DFT results

PBEsol gives a niobium substitutional on silicon (Nb(Si)) in β-silicon nitride (4.17% Nb) (remark: doubtful: differences from other cells or methods may come from unequal k-meshes, smearings or other settings) a largest spin moment on one atom of 0.410 μB.
r²SCAN+D3(BJ) predicts that a germanium substitutional on niobium (Ge(Nb)) in KNbO3 (potassium niobate) (Amm2) (1 in 8) has a largest spin moment on one atom of 0.144 μB.
HISS predicts that LiCrSe2 (P-3m1) has a largest spin moment on one atom of 3.170 μB.
HSE12s predicts that MnAgIn2Te4 (I-42m) has a largest spin moment on one atom of 4.638 μB.
vdW-DF-cx predicts that an indium substitutional on tin (In(Sn)) in Ba3HfSn2O9 (P-3m1) (1 in 6) has a largest spin moment on one atom of 0.057 μB.
r²SCAN+rVV10 gives TlGeVCl6 (P312) a largest spin moment on one atom of 1.871 μB.
PBEsol+U predicts that a molybdenum substitutional on niobium (Mo(Nb)) in LiSc2NbO6 (R3) (1 in 4) (remark: doubtful: differences from other cells or methods may come from unequal k-meshes, smearings or other settings) has a largest spin moment on one atom of 0.623 μB.
HSEsol gives the Rb2ReCl6(111) surface (Fm-3m) (23.0 Å film) (remark: not the ground state) a largest spin moment on one atom of 2.103 μB.
r2SCAN gives the thortveitite-type manganese pyroarsenate(110) surface (10.4 Å film) (remark: not the ground state; doubtful: the result may have an error that comes from the set-up or the analysis) a largest spin moment on one atom of 4.419 μB.
HSE06 predicts that the FePd2Cu(110) surface (P4/mmm) (5.8 Å film) has a largest spin moment on one atom of 3.555 μB.
HSE06 predicts that the IrCo2NiGa4(11-20) surface (R-3m) (10.3 Å film) has a largest spin moment on one atom of 1.868 μB.
PBEsol gives the (11-20) surface of NiF3 (R-3) (7.2 Å film) a largest spin moment on one atom of 0.791 μB.
HLE17 predicts that BiFeO3 (bismuth ferrite) (R-3) has a largest spin moment on one atom of 4.018 μB. In experiments on BiFeO3 (R3c), the ordered moment is 3.9 μB (for Fe, give or take 0.2, including the spin that spreads onto neighbouring oxygen, at 5 K, by inelastic neutron scattering, on a single crystal).
HSEsol gives a sheet of MnTe2 (P-3m1) (3 layers) a largest spin moment on one atom of 4.076 μB.
PBEsol predicts that the CrAsSe(001) surface (P2_13) (9.0 Å film) has a largest spin moment on one atom of 2.902 μB.
r2SCAN gives the NaCrF6(001) surface (Fm-3m) (4.1 Å film) a largest spin moment on one atom of 0.883 μB.